PBEsol+DMFT predicts that the point defect Cr_Fe (site 4 of 4) in MnFe9Co2 [P4/mmm] (site fraction 1/18) has a largest lasting moment of a d shell in the paramagnet of 1.908 μB and a largest instantaneous moment of a d shell of 2.602 μB.
r2SCAN gives the neutral point defect N_i in ZrTiTe4 [P2/m] (supercell size: 48 atoms) a density of states within about 0.4 eV of the Fermi level of 0.311 states/eV per atom.
r2SCAN predicts that a neutral C vacancy in Ti3Hf2C2N3 [R-3m] (40-atom cell) has a mean outward shift of the defect site's first shell of neighbours of 0.073 Å and a largest shift of a host atom of 0.105 Å.
LDA gives Ga3TeSeS [Cm] a hole mass (harmonic mean over directions) of 0.252 m_e.
HSE06 predicts that the IrRhCoAl3 (110) surface [P4mm] (8.3 Å thin film) has a net magnetic moment of 0.2 μB/atom.
vdW-DF3-opt1 gives Rb2AuBr4 [P4/mmm] a formation energy of -1.3 eV/atom.
PBEsol+DMFT predicts that the point defect Zn_Fe in CrFePt6 [P4/mmm] (site fraction 1/4) has a largest lasting moment of a d shell in the paramagnet of 3.581 μB and a largest instantaneous moment of a d shell of 3.813 μB.
OFR2 gives Fe3AuN [Pm-3m] a net magnetic moment of 1.5 μB/atom.
HSE12s gives Ti [R-3m] a calculated band gap of 0.0 eV. As measured, Ti (hexagonal) has a band gap of 0 eV (a metal, no gap).
sX-LDA predicts that a (110) film of SnAu (about 15 Å thick, with Bi for the outermost Sn) has a density of states within about 0.2 eV of the Fermi level of 0.387 states/eV per atom.
r2SCAN predicts that the point defect Zr_Ti in β-Al2TiO5 (site fraction 1/6) has a lattice constant a of 3.594 Å, a lattice constant b of 9.388 Å, a lattice constant c of 9.785 Å, a mean distance from the doped site to its 6 nearest neighbours of 2.075 Å and a change in volume per atom of 1.679 %.
N12-SX predicts that a (100)-cut slab of Zr2AlSi2 (around 8 Å in thickness, indices relative to the ordered structure's axes, outermost Al exchanged for Ga) has a density of states within about 0.2 eV of the Fermi level of 0.338 states/eV per atom.
HSE06 predicts that the point defect Pb_Ge in TiIrGe [P-62c] (site fraction 1/12) (remark: doubtful: the average over energy may be far from the value at the Fermi level itself, and can even change the other way) has a density of states within about 0.4 eV of the Fermi level of 0.175 states/eV per atom.
PBEsol gives the CoPd3Ni4 (100) surface [I4/mmm] (3.7 Å thin film) a density of states within about 0.2 eV of the Fermi level of 1.508 states/eV per atom, a spin polarisation near the Fermi level of -79.06 % and a largest spin moment on one atom of 2.048 μB.
PBEsol gives a (110)-cut slab of TiNbVIr (t ≈ 13 Å, outermost Ir atoms replaced with Ru) a work function of 4.5 eV.
PBEsol predicts that the Sc2Si3 (100) surface [Fdd2] (9.0 Å thin film) has a density of states within about 0.2 eV of the Fermi level of 0.556 states/eV per atom.
LDA predicts that the neutral point defect v_Sn (site 1 of 5) in Ca3LaSn12 [P4/mmm] (pure-element reservoirs, 32-atom supercell) (remark: doubtful: it includes the strain energy of another functional's geometry) has a formation energy of 1.0 eV.
HSE06+D3(BJ) gives an ultrathin sheet of 2×2×2 charge-density-wave TiSe2 (1 layer thick) a calculated smallest direct gap of 0.364 eV. As measured, TiSe2 (P-3c1) has a band gap of 0.09 eV (film, 3 layers, 10 K, ARPES).
HSE06 predicts that the neutral point defect Te_S (site 2 of 2) in Zn4S3Te [P-4m2] (pure-element reservoirs, 32-atom supercell) (remark: doubtful: it includes the strain energy of another functional's geometry) has a formation energy of 1.3 eV.
PBEsol gives the (100) surface of CaAg3In [I4mm] (6.2 Å film) a density of states within about 0.2 eV of the Fermi level of 0.555 states/eV per atom.
PBEsol predicts that the neutral point defect v_Sc (site 2 of 3) in Sc5AlN6 [Cmmm] (pure-element reservoirs, 24-atom supercell) (remark: doubtful) has a formation energy of 9.5 eV.
LDA predicts that the Ag2ClBr (110) surface [Fmm2] (8.1 Å thin film) (remark: doubtful: it includes the strain energy of another functional's geometry) has a surface energy of 0.2 J/m2.
LDA gives the point defect Rh_Ru in CsCl-type RuAl (site fraction 1/16) a density of states within about 0.4 eV of the Fermi level of 0.731 states/eV per atom.
r2SCAN+SOC gives the Ca2Pd6Ge3 (10-10) surface [P-62m] (18.9 Å thin film) a density of states within about 0.2 eV of the Fermi level of 0.437 states/eV per atom.